{"formula": "MnPt4Co3Ni", "sg": "Imm2", "xc": "DFT-r2SCAN", "cell volume per atom [A^3/atom]": 13}
{"formula": "In2 Zn4 Zr3", "sg": "C2/m, #12", "xc": "MACE-MPA-0 (machine-learned potential)", "cell volume per atom [A^3/atom]": 19}
{"formula": "Ti2Nb2CN3", "sg": "P4mm", "xc": "DFT-PBEsol", "cell volume per atom [A^3/atom]": 10}
{"formula": "Ag1 Al2 Li1 Se8 Sn2", "sg": "Imm2, #44", "xc": "SevenNet-0 (machine-learned potential)", "cell volume per atom [A^3/atom]": 24}
{"formula": "Au1 Ge1 La2", "sg": "Fm-3m, #225", "xc": "DFT-PBEsol", "cell volume per atom [A^3/atom]": 26}
{"formula": "Ag2 Cu4 Ni1", "sg": "R3m, #160", "xc": "EAM (force field)", "cell volume per atom [A^3/atom]": 14}
{"formula": "In2 N1 Ni6", "sg": "Fm-3m, #225", "xc": "r2SCAN+rVV10", "cell volume per atom [A^3/atom]": 12}
{"formula": "Hg3SSe2", "sg": "Cc", "xc": "DFT-r2SCAN", "cell volume per atom [A^3/atom]": 28}
{"formula": "ordered Cr3Sn0.75Si0.25", "sg": "Fm-3, #202", "xc": "DFT-r2SCAN", "cell volume per atom [A^3/atom]": 13}
{"formula": "Br1 Cl2 Lu1", "sg": "C2/m, #12", "xc": "PET-MAD-S 1.6+D3(BJ) (machine-learned potential)", "cell volume per atom [A^3/atom]": 30}
{"formula": "Y3NiGa3Si2", "sg": "P-62m", "xc": "DFT-PBEsol", "cell volume per atom [A^3/atom]": 18}
{"formula": "SrHgO2", "sg": "R-3m", "xc": "DFT-PBEsol", "cell volume per atom [A^3/atom]": 20, "observed": "SrHgO2 (P3221): volume 20.14 Å³/atom (diffraction)"}